With MACE-MPA-0 (machine-learned potential), we obtain for RuNiAl2 (P4/mmm) (+1.5% shear strain between [100] and [001]) a lowest optical-branch frequency at the BZ center (negative for an imaginary mode) of 150.6 cm⁻¹.
Calculations on Cu3N (Pm-3m) (-3.6% uniaxial strain along [001]) with AM05 yield an atomic volume of 13.3 Å³/atom. In experiments on unstrained Cu3N (Pm-3m), the volume is 13.87 Å³/atom (diffraction).
Calculations on Hg3MgS2Se2 (Cm) with DFT-PBEsol yield an average Hg-site bond length (4 nearest neighbors) of 2.598 angstrom.
With PET-MAD-S 1.6 (machine-learned potential), we obtain for C2SiW (P-4m2) a Voigt–Reuss–Hill shear modulus of 74.62 GPa, a Young's modulus (Voigt–Reuss–Hill average) of 201.4 GPa, an elastic stiffness constant C11 of 361.1 GPa, an elastic stiffness constant C12 of 126.0 GPa, an elastic stiffness constant C13 of 171.5 GPa and an elastic stiffness constant C33 of 352.6 GPa.
With r2SCAN+D3(BJ)-ATM, we obtain for Si4Ti2VZr (Pmmm) a heat of formation of -0.47 eV per atom.
With DFT-PBE, we obtain for Co2Mn3O5 (R-3m) ((11-20) biaxial strain, ε = -2.25%) an atomic volume of 10.0 Å³/atom.
Calculations on PtS2Se2Zr (Pm) with GFN1-xTB (tight binding) (remark: doubtful: it relaxed to a cell whose proportions differ from the given one's by over 8%) yield an atomic volume of 20.1 Å³/atom.
With PET-MAD-S 1.6 (machine-learned potential), we obtain for cubic perovskite O3SrTi ((001) biaxial strain, ε = +1.5%) a strain energy per atom of 5.862 meV per atom and a half-trace of the in-plane stress tensor (compression negative) of 5.128 GPa.
With PET-OMAD-S (machine-learned potential), we obtain for AsBe2BiK2 (P-6m2) a lowest optical-branch frequency at the BZ center (negative for an imaginary mode) of 44.56 cm⁻¹.
Calculations on hcp Ru (P63/mmc) (at 8 GPa) with DFT-r2SCAN yield an atomic volume of 13.2 Å³/atom. As measured, Ru (P63/mmc) at ambient pressure has a volume of 13.55 Å³/atom (diffraction).
Calculations on hexagonal-diamond Ge (uniaxial [11-20] strain of +2.4%, laterally clamped) with DFT-PBEsol (remark: without LO-TO splitting) yield a highest phonon wavenumber at q = 0 (without LO–TO splitting) of 281 cm⁻¹. Experiment gives unstrained Ge (4-layer polytype, P63/mmc) a highest zone-centre phonon of 299 cm⁻¹ (powder, Raman).
Calculations on BrHg (P6_3mc) with r2SCAN+D3(BJ) yield a calculated Eg of 0.00 eV.